First-principles data

[HSE03] SiGe (P3m1), (11-20) surface, 7.9 Å film, hydrogen-capped: calculated band gap = 1.7 eV [observed: Si0.5Ge0.5 (alloy, amorphous): optical gap 1.43 eV (film, hydrogenated a-Si,Ge:H, about 50 at.% Ge, magnetron sputtered, Tauc plot)]
[HSE06@PBE] Pd3P2S8 (P-3m1), sheet, 2 layers: calculated band gap = 2.8 eV [observed: Pd3P2S8 (P-3m1): optical gap 2.57 eV (nanostructure, 2 layers, UV-Vis absorption onset)]
[PBE] hcp Zn (P63/mmc), (0001) surface, 7.2 Å film: calculated band gap = 0.0 eV [observed: bulk Zn (P63/mmc): band gap 0 eV (a metal, no gap)]
[PBEsol] (010) orthorhombic BaCl2 surface, film thickness 9.3 Å: calculated band gap = 5.0 eV